Simulation summary

Formula & Symmetry & Case & Functional & Remark & Result & experimental value \\
\hline
Co7Mo3Ti3 & R3m, rhombohedral & ε_biax = -0.75% in the (11-20) plane & PBE & - & DOS within ~0.4 eV of EF 1.182 states/eV per atom & - \\
C2TaV & P4/mmm, tetragonal & - & PBEsol & - & incompressibility 328 GPa & - \\
Cd2SSe & Cm, monoclinic & ε_biax = -1% in the (100) plane & PBE & - & cell volume per atom 27.4 Å3/atom & - \\
O2Zr & Pca21, orthorhombic & at 7.5 GPa & PET-OMAD-S (machine-learned potential) & - & cell volume per atom 10.8 Å3/atom & O2Zr (Pca21) at ambient pressure: volume = 11.28 Å³/atom (diffraction) \\
Fe2CoNi & P4mm & +1.5% uniaxial strain along [100] & EAM (force field) & - & cell volume per atom 11.4 Å3/atom & - \\
HfNiSi & F-43m, cubic & ε_biax = +3% in the (001) plane, all other strains zero & PBEsol & - & harmonic mean of the directional hole effective masses 0.580 m0; energy relative to the unstrained structure 31.80 meV per atom; mean in-plane normal stress in the tension-positive convention 10.26 GPa & - \\
S9SeZr5 & P3m1, trigonal & - & PBE & - & calculated bandgap 0.28 eV & - \\
As2NbP2Ta & Cm, monoclinic & ε_[001] = +3%, uniaxial & SevenNet-0 (machine-learned potential) & - & energy relative to the unstrained structure 4.834 meV per atom; uniaxial normal stress (compression negative) 3.181 GPa & - \\
As2Mg4O9 & P-3, trigonal & - & r2SCAN & - & calculated bandgap 1.91 eV & - \\
Al2As3Ga & I-4m2, tetragonal & ε_biax = +1% in the (110) plane & SevenNet-l3i5 (machine-learned potential) & - & cell volume per atom 24.0 Å3/atom & - \\
B2CoNi3 & Fmm2, orthorhombic & ε_biax = +1.5% in the (001) plane & PBE & - & calculated bandgap 0.00 eV & - \\
Cd2MgSe6Zn3 & P31m, trigonal & ε_[1-100] = +1.2%, uniaxial & PBE+U & - & conduction-band effective mass 0.13 m0 & - \\
Ni2Pt & P-3m1, trigonal & - & AM05 & - & cell volume per atom 12.2 Å3/atom & - \\
MoS2Se2W & P-6m2, hexagonal & ε_biax = +1% in the (0001) plane & PBE+D3(BJ) & - & calculated bandgap 0.40 eV & MoS2Se2W (alloy, P63/mmc): optical gap = 1.74 eV (nanostructure, UV-Vis absorbance) \\
Ag3Ba2LaO7 & Pmmm, orthorhombic & - & vdW-DF2 & - & cell volume per atom 17.7 Å3/atom & - \\
fcc Ti & - & - & WC & doubtful: it includes the strain energy of another functional's geometry & energy relative to hcp 57.32 meV per atom & - \\
AlAs3Ga2 & P3m1, trigonal & ε_biax = +3% in the (0001) plane & PBEsol & - & cell volume per atom 24.1 Å3/atom & - \\
AlN & Fm-3m, cubic & - & rSCAN & - & calculated Eg (direct) 6.144 eV & AlN (F-43m): smallest direct gap = 5.93 eV (film, spectroscopic ellipsometry) \\
C2GaNb & P63mc, hexagonal & - & PET-OMat-S (machine-learned potential) & without LO-TO splitting & highest phonon wavenumber at q = 0 (without LO–TO splitting) 772 cm^-1 & - \\
OSe5Sr2Zr2 & Amm2, orthorhombic & at 4.5 GPa & PBE & - & length of lattice vector a 6.092 angstrom; lattice parameter b 6.986 angstrom; c lattice constant 11.41 angstrom; mass per unit volume 5.258 g/cm3; ⟨dNN⟩ 2.584 angstrom; shortest Sr–neighbor distance in the first coordination shell 3.190 angstrom & - \\
NbO8Si2Y & I-4m2, tetragonal & - & TASK & doubtful & conduction-band effective mass 2.83 m0 & - \\
W2Mo2S7Se & Pm & - & r2SCAN & doubtful: the k-points may have missed a band edge, or a crossing of bands & conduction-band effective mass 0.62 m0 & - \\
O2Ti & P3221, trigonal & ε_biax = +1.6% in the (0001) plane & LAK & - & energy relative to the unstrained structure 1.601 meV per atom; mean in-plane normal stress in the tension-positive convention 1.066 GPa & - \\
SV & Cmcm, orthorhombic & - & PBEsol & - & mass per unit volume 5.388 g/cm3; ⟨dNN⟩ 2.354 angstrom; length of lattice vector a 3.124 angstrom; lattice parameter b 5.403 angstrom; c lattice constant 6.061 angstrom; average distance from the S site to its 6 nearest neighbors 2.355 angstrom & SV (hexagonal, P63/mmc): density = 4.89 g/cm³ (theoretical density) \\
AlInN2 & P3m1, trigonal & ε_[0001] = -4.5%, uniaxial & PET-OMat-S (machine-learned potential) & - & cell volume per atom 13.0 Å3/atom & - \\
HfPbPd & Cmcm, orthorhombic & at 10 GPa & LDA & doubtful: the average over energy may be far from the value at the Fermi level itself, and can even change the other way & DOS within ~0.4 eV of EF 0.554 states/eV per atom & - \\
Hf3N4Zr & Cmmm, orthorhombic & - & r2SCAN+D3(BJ)-ATM & - & incompressibility 281 GPa & - \\
cubic InP & F-43m, cubic & - & PBEsol & - & cell volume per atom 25.4 Å3/atom & volume = 25.41 Å³/atom (diffraction) \\
B3Er2Mn17 & R-3m, rhombohedral & - & PBE & - & heat of formation -0.06 eV per atom & - \\
WMoTe4 & - & sheet, +6% uniaxial strain along a shortest lattice vector & vdW-DF-cx & - & electron affinity 4.18 eV & - \\
CuPt-ordered AlInP2 & R3m, rhombohedral & - & GW (G₀W₀@PBEsol) & - & calculated bandgap 1.96 eV & Al0.5In0.5P (alloy, F-43m): smallest direct gap = 2.61 eV (film, 6e+17 carriers per cm³, p-type cladding layer in laser structure, photoreflectance) \\
AsI2KSr2 & P-6m2, hexagonal & - & PBE+D2 & - & cell volume per atom 38.2 Å3/atom & - \\